Calculated properties

crystal; space group; system; observed; theory; remark; result
WPt2; Immm; at 12 GPa; -; HISS; -; softest optical mode frequency at q = 0 (negative if unstable) 126.4 cm-1
HfSnO4; No. 65; -; -; PBEsol; -; mean atomic volume 12.4 Å3/atom
PbGeSi3; No. 160; -; -; PET-OMat-S (machine-learned potential); -; B0 57 GPa
Ba2ScZrO6; No. 225; -; -; r²SCAN; -; "ν (Hill average) 0.263; longitudinal sound velocity vl (polycrystalline) 6.617 km s⁻¹; polycrystalline transverse sound velocity 3.753 km s⁻¹; Debye temperature from elastic wave velocities 505.9 K"
HfNbPd; No. 129; -; -; PBEsol; -; B0 161 GPa
Al4NAs2P; No. 82; -; -; LDA; -; softest optical mode frequency at q = 0 (negative if unstable) 120.9 cm-1
MgHgS2; No. 12; -; -; GW (G0W0@PBEsol); -; calculated bandgap energy 2.76 eV
Se5S3; No. 1; P = 6 GPa; -; HSE06+D3; -; mean atomic volume 22.1 Å3/atom
scandium sesquisulfide (Sc2S3); No. 12; -; -; PBEsol; -; mean atomic volume 20.4 Å3/atom
SrNiGeN; No. 129; -; -; SevenNet-0 (machine-learned potential); -; "Hill-averaged shear modulus GH 26.01 GPa; Young's modulus E in the Hill approximation 69.61 GPa; c11 89.25 GPa; c12 53.59 GPa; c13 63.18 GPa; c33 118.4 GPa"
PtAu; No. 129; -; Au0.5Pt0.5 (alloy): resistivity 43.5 μΩ cm (quenched single-phase solid solution, approximate maximum near 50% Au); PBEsol; -; room-temperature resistivity 10.1 μΩ·cm
ZrTaRu; No. 107; -; -; HSE06; -; "density of electronic states g(E) within roughly 0.2 eV on either side of the Fermi level 0.289 states/eV per atom; average Fermi velocity 7.280 10⁵ m/s"
BaCoSiO6; No. 149; -; -; HSE12s; "not the ground state; doubtful: the run may have ended in a false, metastable or unconverged electronic or spin state; without LO-TO splitting"; highest phonon wavenumber at q = 0 (without LO–TO splitting) 1373 cm-1
Nb2WRuC4; No. 156; -; -; r²SCAN; -; "phonon-induced electrical resistivity parallel to the basal plane at 300 K 25.53 μΩ·cm; ρc (phonon-limited, 300 K) 208.1 μΩ·cm; e-ph coupling constant 0.472; mean free path le of conduction electrons at 300 K 4.407 nm"
InAl3N3P; Amm2; -; -; r²SCAN; -; softest optical mode frequency at q = 0 (negative if unstable) 67.51 cm-1
Nb3Ru6MnFe2; No. 71; -; -; HSE06; -; calculated bandgap energy 0.00 eV
chalcopyrite zinc silicon diphosphide; No. 122; -; -; LDA; -; mean atomic volume 18.3 Å3/atom
MoAg2Cu; No. 139; -; -; PBEsol; -; "ρ × λ (directional average) 13.08 10⁻¹⁶ Ω m²; bulk resistivity × MFP, basal plane 12.75 10⁻¹⁶ Ω m²; product of resistivity and electron mean free path along the c direction 13.78 10⁻¹⁶ Ω m²; ν (Hill average) 0.363; longitudinal sound velocity vl (polycrystalline) 4.796 km s⁻¹; polycrystalline transverse sound velocity 2.225 km s⁻¹"
Hf2RhNi; No. 123; -; -; r²SCAN; doubtful; average Fermi velocity 4.340 10⁵ m/s
CsRbLi3Br5; No. 8; -; -; WC; -; softest optical mode frequency at q = 0 (negative if unstable) 40.65 cm-1
indium(III) nitride (InN); No. 187; -; InN (P63mc): volume 15.39 Å³/atom (diffraction); LDA; -; mean atomic volume 12.6 Å3/atom
Na2GeClBr3; No. 71; -; -; r²SCAN; -; softest optical mode frequency at q = 0 (negative if unstable) -85.51 cm-1
strontium dioxide (SrO2); No. 63; (001) in-plane biaxial strain of +1%; unstrained SrO2 (I4/mmm): highest zone-centre phonon 865 cm⁻¹ (powder, Raman); PBEsol; without LO-TO splitting; highest phonon wavenumber at q = 0 (without LO–TO splitting) 889 cm-1
NiPt4; No. 12; -; -; HSE06; -; "density of electronic states g(E) within roughly 0.4 eV on either side of the Fermi level 0.536 states/eV per atom; spin polarization around the Fermi energy -24.44 %; max. atomic spin moment ms 1.364 Bohr magnetons"
MoWCo6; Cmmm; -; -; PBEsol; -; total magnetic moment per atom 0.41 μB per atom
HfNbTa2Ge2; No. 63; -; -; rev-vdW-DF2; -; density of electronic states g(E) within roughly 0.4 eV on either side of the Fermi level 0.482 states/eV per atom
MgVGe; No. 129; P = 4 GPa; -; SCAN; -; density of electronic states g(E) within roughly 0.2 eV on either side of the Fermi level 0.514 states/eV per atom
Sc3Ni2Zn; No. 123; (100) in-plane biaxial strain of -1.2%; -; r2SCAN-L; -; "density of electronic states g(E) within roughly 0.2 eV on either side of the Fermi level 0.639 states/eV per atom; ΔE vs. the undeformed cell 2.943 meV per atom; average in-plane stress (tensile positive) -1.933 GPa"
Al2SiGeP2; No. 8; -; -; PBEsol; -; mean atomic volume 20.9 Å3/atom
Sc2InN3; No. 164; uniaxially strained by +0.5% along [0001]; -; GW (G0W0@r2SCAN); -; calculated smallest valence-to-conduction band gap at the same k-point 3.281 eV
Cu2Al3; No. 164; shear strain of +1.2% between the [11-20] and [0001] directions; -; HSE06; -; softest optical mode frequency at q = 0 (negative if unstable) 121.8 cm-1
BaCaPBr; No. 160; -; -; AM05; doubtful; directionally averaged hole effective mass (harmonic mean) 0.844 mₑ